Q: What does PBEsol+D3(BJ) give for Ca1 Cl6 Cs1 Sb1 in P312?
A: The calculated minimum direct band gap is 3.549 eV.

Q: What does PET-OMAD-S (machine-learned potential) give for rhombohedral antimony ((10-10)-plane biaxial strain: +3%)?
A: The average volume per atom is 30.8 A^3/atom.
When unstrained Sb (R-3m) is measured, the volume is 30.14 Å³/atom (diffraction).

Q: What does HSE06 give for InHgBi2P2 in Pm?
A: The Debye temperature Θ_D from the average sound velocity is 147.6 K.

Task: estimate the HSE06 result for Bi2 Mg1 O6 in P-31m.
Answer: volumetric mass density 7.745 g/cm3, average nearest-neighbor distance 2.104 Å, a-axis lattice constant 5.411 Å, lattice constant c 4.551 Å and Bi-site bond length averaged over the 6 nearest neighbours 2.093 Å